NiZnSe2 (R-3m), (11-20) surface, 3.6 Å film by r²SCAN => work function 5.05 eV
B2 ZrRu, (110) surface plane, 13.7 Å film by r²SCAN => work function 4.16 eV
L12 CuNi3, (111) surface plane, 10.1 Å film by GGA-PBEsol => work function 5.18 eV
HfNiSi (F-43m), (110) surface plane, 6.1 Å film by RPBE => work function 3.93 eV
Rh3Si2 (P-3m1), (0001) surface, 5.0 Å film by GGA-PBEsol => work function 4.57 eV
PtNiAl2 (P2_1), (100) surface plane, 14.2 Å film by GGA-PBE => work function 4.46 eV
HfPdSi (Pnma), (001) surface, 11.3 Å film by GGA-PBE => work function 3.84 eV
NaCl-type hafnium monocarbide, (001) surface plane, 14.0 Å film by PBE+SOC => work function 4.01 eV; vs expt.: HfC (Fm-3m): work function 4.63 eV
L12 Ag3In, (111) surface plane, 7.3 Å film by GGA-PBE => work function 4.37 eV
GeBiSbTe4 (R3m), sheet, 2 layers by DFT-LDA (remark: doubtful) => work function 5.38 eV
Ni3Sn4 (C2/m), (001) surface plane, 10.2 Å film by GGA-PBE => work function 4.27 eV
ZrNbCN (P3m1), (11-20) surface, 6.2 Å film by GGA-PBE => work function 2.94 eV
AuZnGa (P-62m), (10-10) surface plane, 6.3 Å film by GGA-PBEsol => work function 4.50 eV
HfZrNbTe6 (Cm), ultrathin sheet, 2 layers by PBE+D3(BJ) => work function 4.67 eV
InTe (Fm-3m), (001) surface, 15.7 Å film by rVV10 => work function 4.72 eV
α-iron, (111) surface plane, 6.4 Å film by GGA-PBEsol => work function 4.14 eV; vs expt.: work function 4.81 eV (bcc, single crystal, (111) face, photoemission)